PET-OMat-S (machine-learned potential) run on Al₄PAs₂Sb (Amm2) finished: volume = 24.4 Å³ per atom
HSE06@PBE run on ZrSi₃O₈ (Fmm2) finished: calculated band gap = 6.54 eV
PET-OMAD-S (machine-learned potential) run on Zr₂Hf₃C₂N₃ (Cm), +3% biaxial strain in the (100) plane finished: energy relative to the unstrained cell = 29.84 meV/atom, mean in-plane stress, positive in tension = 12.90 GPa
DFT-PBE run on CaBaF₂Cl₂ (R-3m) finished: calculated band gap = 3.22 eV
MACE-MPA-0 (machine-learned potential) run on AgYOSe (R3m) (remark: doubtful: it relaxed to a cell whose proportions differ from the given one's by over 8%) finished: energy of formation = -1.64 eV per atom
non-SCC DFTB (tight binding) run on low cristobalite (SiO₂), +6.75% shear strain between [001] and [100] finished: energy relative to the unstrained cell = 13.21 meV/atom, shear stress = 4.445 GPa
HSEsol run on TiGeO4 (Cmmm), +1% biaxial strain in the (010) plane finished: calculated smallest direct gap = 2.735 eV
DFT-PBE run on zinc-blende AlAs, -1% biaxial strain in the (001) plane (remark: without LO-TO splitting) finished: top optical phonon = 352 cm⁻¹ [experiment: unstrained AlAs (zinc blende, F-43m): highest zone-centre phonon = 363 cm⁻¹ (Raman)]
MACE-MPA-0 (machine-learned potential) run on Sr₄SeS₃ (Pm-3m) finished: longitudinal speed of sound in a polycrystal = 4.786 km/s, transverse speed of sound in a polycrystal = 2.855 km/s, elastic Debye temperature = 307.1 K
DFT-PBEsol run on Ti₂FeS₄ (C2/m), +1% biaxial strain in the (001) plane finished: lattice constant a = 12.36 Å, lattice constant b = 3.352 Å, lattice constant c = 5.653 Å, density = 4.465 g/cm³, mean distance to the nearest neighbour = 2.300 Å, shortest distance from S to its first shell of neighbours = 2.246 Å [experiment: Ti2FeS4 (C2/m): a = 12.943, b = 3.437, c = 5.953 Å (powder, on the paper's own axes); unstrained Ti2FeS4 (heideite, C2/m): density = 3.95 g/cm³]
rSCAN run on AlGaSb₂ (F-43m) (remark: doubtful: it includes the strain energy of another functional's geometry) finished: energy of formation = -0.25 eV per atom
DFT-HSE06 run on corundum-type In2O3 (R-3c) finished: calculated smallest direct gap = 2.473 eV [experiment: In2O3 (Ia-3): band gap = 2.61 eV]